Calculated properties

According to r²SCAN+rVV10 shifted to the HSE06 gap, TlPuS$_2$ (R$\bar{3}$m) has a theoretical E$_{onset}$ − E$_g$ of 0.64 eV, a lowest photon energy with direct absorption coefficient α$_{dir}$ ≥ 10 μm⁻¹ of 2.81 eV, a direct optical absorption coefficient α at λ = 589 nm of 0.00 per μm and a theoretical maximum power conversion efficiency of a 0.5 μm thick solar cell from direct absorption of 7.3 %.
According to r2SCAN, Ca(AsF$_6$)F (P$\bar{1}$) has an electron DOS mass m$_{de}$ of 1.0 m0, a N$_c$ at 300 K of 2.7e+19 cm^-3, an energy separation to the next conduction band of 0.76 eV, a m$_h$* of 26 m0, a hole DOS mass m$_{dh}$ of 23 m0 and an effective density of states in the valence band at 300 K of 2.7e+21 cm^-3.
At the r2SCAN level, Pd$_7$Au$_3$Zn$_2$ (Fmmm) shows an average volume per atom of 15 Å³/atom.
According to r²SCAN+rVV10, Ba$_5$OSe$_4$ (I4) has an in-plane (ab) hole effective mass of 0.72 m0 and a hole mass parallel to the c-axis of 3.1 m0.
At the r2SCAN level, CaZrSi2O7 (C2) shows an electron DOS mass m$_{de}$ of 3.7 m0, a N$_c$ at 300 K of 1.8e+20 cm^-3, an energy separation to the next conduction band of 0.18 eV, a m$_h$* of 3.9 m0, a hole DOS mass m$_{dh}$ of 5.0 m0 and an effective density of states in the valence band at 300 K of 2.8e+20 cm^-3.
At the r2SCAN level, CaPdAs (I41md) shows a single-crystal elastic constant C11 of 111 GPa, a single-crystal elastic constant C12 of 48.1 GPa, a single-crystal elastic constant C13 of 69.3 GPa, a single-crystal elastic constant C33 of 165 GPa, a single-crystal elastic constant C44 of 26.8 GPa and a single-crystal elastic constant C66 of 28.7 GPa.
According to r²SCAN+rVV10, Pr2Bi (I4/mmm) (remark: 4f levels left out) has a density of states at the Fermi level with spin-orbit coupling of 0.80 per eV per atom.
According to r2SCAN, Y$_4$Fe$_2$Ga$_5$ (P2/m) has an unscreened plasma frequency of 2.19 eV, a √⟨v_F²⟩ of 2.66 ×10⁵ m/s, a bulk resistivity × electron mean free path of 29.8 ×10⁻¹⁶ Ω m², a lowest plasma frequency ω$_p$ of 1.57 eV, a Drude plasma energy (maximum over directions) of 2.45 eV and a product of bulk resistivity and mean free path (ρ$_{0λ}$) along the optimal axis of 22.8 ×10⁻¹⁶ Ω m².
According to r²SCAN+U, LiVF$_3$ (R3c) has a heat of formation of -3.0 eV per atom.
At the r²SCAN+rVV10 level, C$_6$H$_{12}$CaO$_{12}$Zn (C2/c) shows an electron occupation of the 3d subshell per zinc atom of 10, a centroid of the occupied Zn 3d PDOS (E$_{VBM}$ = 0) of -3.46 eV, an electron occupation of the 1s subshell per hydrogen atom of 0.4, a centroid of the occupied H 1s PDOS (E$_{VBM}$ = 0) of -5.81 eV, an electron occupation of the 2p subshell per carbon atom of 2.2 and a centroid of the occupied C 2p PDOS (E$_{VBM}$ = 0) of -5.19 eV.
At the r2SCAN level, La$_6$Co$_2$Cu (Immm) shows an electron occupation of the 3d subshell per copper atom of 9.7 and a copper 3d band centre (filled states only, Fermi level at zero) of -2.86 eV.
According to r2SCAN, Co2TiGe (Fm-3m) has a heat of formation of -0.5 eV per atom. Measurements on it find a formation enthalpy of -237.2 kJ/mol (powder, 298 K, high-temperature direct synthesis calorimetry).
According to r2SCAN, Co$_5$Ni (Cmmm) has a magnetisation μ$_{0M}$ of 1.80 T and a spin polarization at the Fermi level of -69 %.
According to r²SCAN+rVV10, TlPCl3 (P-1) has an effective mass of electrons along the crystallographic a axis of 0.083 m0 and an electron effective mass at 2° from the b axis of 39 m0.
According to r2SCAN, CuCo$_5$S$_8$ (F$\bar{4}$3m) has an unscreened plasma frequency of 1.77 eV, a √⟨v_F²⟩ of 2.41 ×10⁵ m/s, a bulk resistivity × electron mean free path of 40.7 ×10⁻¹⁶ Ω m² and a degree of transport spin polarisation of 100 %.
At the r2SCAN level, Sr2Cu2TeSeF2 (P4mm) shows a zz component of the Se electric-field-gradient tensor in its principal axis system of -3.36 ×10²¹ V/m², a quadrupole asymmetry parameter for selenium of 0.00, a zz component of the F electric-field-gradient tensor in its principal axis system of 0.36 ×10²¹ V/m² and a quadrupole asymmetry parameter for fluorine of 0.79.
According to r2SCAN, V12GaSn3 (Pmmm) has a ρλ along the worst axis of 37.0 ×10⁻¹⁶ Ω m².
According to r2SCAN, Pd$_2$Pt$_5$P$_2$ (P$\bar{1}$) has a volume-specific absorption cross-section σ$_{abs}$/V of a small sphere in H₂O (400–700 nm) of 16 μm²/μm³ and a volume-specific absorption cross-section σ$_{abs}$/V of a small sphere in H₂O (700–1350 nm) of 4.7 μm²/μm³.
According to r²SCAN+U, Sr3Fe2GeO9 (P-3m1) has an absorptive part of the interband relative permittivity at 0.5 eV of 7.6, an absorptive part of the interband relative permittivity at 0.75 eV of 7.4, an absorptive part of the interband relative permittivity at 1 eV of 7.4, an absorptive part of the interband relative permittivity at 1.25 eV of 9.8, an absorptive part of the interband relative permittivity at 1.5 eV of 8.5 and an absorptive part of the interband relative permittivity at 2 eV of 3.0.
At the r2SCAN level, SrIrIn$_4$ (Pmma) (remark: metallic, and in good metals electrons carry most of the heat) shows a B/G of 1.69, a longitudinal wave velocity of 3.74 km/s, a shear-wave speed c$_s$ of 2.15 km/s, an average acoustic velocity of 2.39 km/s, a θ$_{Debye}$ of 246 K and a theoretical minimum κ$_L$ of 0.53 W/m·K.
At the r²SCAN+U level, NaFeP2O7 (P21/c) shows an average volume per atom of 12 Å³/atom. Experiment gives it a volume of 11.52 Å³/atom (300 K, diffraction).
At the r²SCAN+rVV10 level, TbPSe$_4$ (P$\bar{1}$) (remark: 4f levels left out) shows an energy above the hull (EAH) of 0.0 meV/atom and a crystal density of 5.19 g/cm3.
At the r2SCAN level, ScMn$_4$Ge$_6$ (I$\bar{4}$2m) shows a shortest Mn–Ge bond length of 2.34 Å and a shortest Sc–Mn bond length of 3.08 Å.
At the r²SCAN+rVV10 level, SiBr$_3$ (C2/m) shows an electron effective mass m* of 1.00 m0.
According to r2SCAN, LaEuCuO$_4$ (I4mm) has a heat of formation of -2.7 eV per atom.
According to r2SCAN, SrPdSi (P2$_1$3) has an electron occupation of the 4d subshell per palladium atom of 9.4, a palladium 4d band centre (filled states only, Fermi level at zero) of -3.78 eV, an electron occupation of the 3p subshell per silicon atom of 3.3 and a silicon 3p band centre (filled states only, Fermi level at zero) of -2.52 eV.
According to r2SCAN, NaBiCu$_2$O$_4$ (P4/nmm) has a heat of formation of -1.1 eV per atom.
At the r2SCAN level, NbCrAl (Amm2) shows an electron occupation of the 4d subshell per niobium atom of 4.3, a niobium 4d band centre (filled states only, Fermi level at zero) of -1.84 eV, an electron occupation of the 3d subshell per chromium atom of 5.1, a chromium 3d band centre (filled states only, Fermi level at zero) of -2.00 eV, an electron occupation of the 3p subshell per aluminum atom of 2.3 and an aluminum 3p band centre (filled states only, Fermi level at zero) of -3.23 eV.
According to r²SCAN+rVV10, SrGa$_2$I$_8$ (C2/m) has a heat of formation of -0.9 eV per atom.
At the r²SCAN+U level, Ba$_4$Pu$_3$O$_{10}$ (C2/m) shows an energy above the hull (EAH) of 30 meV/atom and a crystal density of 7.88 g/cm3.
According to HSE06, MgV$_4$S$_8$ (P$\bar{1}$) has a theoretical band gap of 1.0 eV.
At the r²SCAN+rVV10 level, RbYSnTe3 (P21/m) shows an average volume per atom of 38 Å³/atom.